Zn3MnS4 (space group P3m1) / r2SCAN+rVV10 / bulk modulus 76 GPa
EuNi2Ga3 (space group P6/mmm) / r²SCAN / bulk modulus 105 GPa
NaPbScO4 (space group Pmc21) / r²SCAN / bulk modulus 108 GPa
Ho5Ir2O12 (space group C2/m) / r²SCAN / bulk modulus 172 GPa
Y3Ni3Ga8 (space group Cm) / PBEsol / bulk modulus 98 GPa
Ag5V12O32 (space group Cm) / r²SCAN / bulk modulus 65 GPa
CaAlSiN3 (space group Cc) / r²SCAN / bulk modulus 182 GPa
Fe3PtN (space group Pm-3m) / r²SCAN / bulk modulus 218 GPa
alpha-MnAs (space group P63/mmc) / r²SCAN / bulk modulus 69 GPa; vs experiment: bulk modulus = 28.8 GPa (single crystal, Reuss value from compliances measured by Dörfler and Bärner)
BaSrO2 (space group R-3m) / r2SCAN+rVV10 / bulk modulus 87 GPa
Pt5In2Al (space group Pbam) / r²SCAN / bulk modulus 188 GPa
Mg2BeN2 (space group I4/mmm) / r²SCAN / bulk modulus 127 GPa